First-principles data

Zn₂Cd₃S₄Te (space group I4̄m2)
functional: LDA
calculated band gap: 0.2 eV

PtCu₄, (001) film, thickness ≈ 13 Å, indexed as {110} in the underlying cubic cell, Ni substituted for the outermost Cu
functional: GGA-PBE
avg. NN distance rNN: 2.515 angstrom
distance between the outermost atomic planes: 11.61 angstrom
substituent–host nearest-neighbor distance in the film: 2.492 angstrom

SnPS₃ (space group R3̄), sheet, number of layers: 2
functional: HSE06@PBE
electron affinity (EA): 3.9 eV

CrB-type TaB, (001) face, slab thickness = 4.7 Å
functional: GGA-PBEsol
DOS within ~0.2 eV of EF: 0.385 states/eV per atom

TiZrC₂ (space group P4/mmm), (110) face, slab thickness = 11.4 Å
functional: GGA-PBE
surface energy per unit area: 1.5 J m⁻²

HfGeSi4N8 (space group Pm)
functional: MACE-MPA-0 (machine-learned potential)
bulk modulus B0: 192 GPa

wurtzite GaN (space group P63mc), (10-10) surface, 11.2 Å film
functional: HSE06@PBE
calculated band gap: 2.6 eV
lab value: bulk GaN (wurtzite, P63mc): band gap 3.4 eV (optical)

TiGeO₄ (space group Cmmm), (100) face, slab thickness = 12.8 Å
functional: MACE-MPA-0 (machine-learned potential)
surface energy per unit area: 0.5 J m⁻²

hexagonal WSi₂, Nb substituting for W, substitution level 1/9
functional: r²SCAN
a-axis length: 4.613 angstrom
c lattice constant: 6.573 angstrom
average distance from the dopant site to its 10 nearest neighbors: 2.634 angstrom
relative change in mean atomic volume: 0.857 %

TaNbC₂ (space group R3̄m), neutral N interstitial, simulation box of 28 atoms
functional: GGA-PBEsol
maximum displacement of a host atom from its unrelaxed position: 0.210 angstrom

Zr₂SnPtS₈ (space group C2/m), sheet, layer count 1
functional: LDA
electron affinity (EA): 5.7 eV

PtPdGe₂ (space group Pmn2₁), (100) face, slab thickness = 7.3 Å
functional: GGA-PBEsol
avg. NN distance rNN: 2.462 angstrom
slab thickness d between the centres of the outermost atoms: 5.559 angstrom
minimum interatomic distance: 2.429 angstrom

LaNbO₄ (space group I4₁/a), (001) face, slab thickness = 8.6 Å
functional: PBE0@PBE
electron affinity (EA): 1.7 eV

Ge5Si3 (space group P3m1), In substituting for Ge (site 4 of 5), 1 in 20
functional: GGA-PBEsol
a-axis length: 3.950 angstrom
c lattice constant: 13.05 angstrom
average distance from the dopant site to its 4 nearest neighbors: 2.550 angstrom
relative change in mean atomic volume: 1.256 %

YTaBr₈ (space group P2)
functional: LDA
remark: doubtful
directional harmonic mean hole mass ⟨1/mh*⟩⁻¹: 1.475 mₑ

Pb₃Sn (space group P6₃/mmc)
functional: GGA-PBEsol
a-axis length: 6.976 angstrom
c lattice constant: 5.501 angstrom
volumetric mass density: 10.60 g cm⁻³
avg. NN distance rNN: 3.393 angstrom
minimum interatomic distance: 3.393 angstrom

GeSiO4 (space group Cmmm), (010) surface, 6.2 Å film
functional: SevenNet-0 (machine-learned potential)
surface energy per unit area: 0.7 J m⁻²

Al₂NP (space group P3m1), +1% biaxial strain in the (0001) plane, indexed on the ordered cell
functional: GGA-PBEsol
a-axis length: 3.490 angstrom
c lattice constant: 5.741 angstrom

Sb4S3Te3 (space group Cm), sheet, 1 layer
functional: rev-vdW-DF2
remark: doubtful: it includes the strain energy of another functional's geometry
E_f: -0.1 eV atom⁻¹

Bi₂O₂Se (space group I4/mmm), (101) face, slab thickness = 3.7 Å
functional: GGA-PBEsol
calculated smallest direct gap: 1.961 eV

BaZn₂As₂, (101) film, thickness t ≈ 8 Å (ordered-cell indices), Bi substitution at the outermost As sites
functional: PW91
WF: 3.6 eV

zinc-blende HfC, (110) face, slab thickness = 7.1 Å
functional: GGA-PBE
avg. NN distance rNN: 2.118 angstrom
slab thickness d between the centres of the outermost atoms: 5.224 angstrom
minimum interatomic distance: 2.106 angstrom

GaAs, (110) film, about 10 Å thick, with Sb for the outermost As
functional: r²SCAN
IP: 4.7 eV

cubic CoZrF₆
functional: r²SCAN
near-EF spin polarization: -100 %
maximum spin magnetic moment on a single atom: 2.635 Bohr magnetons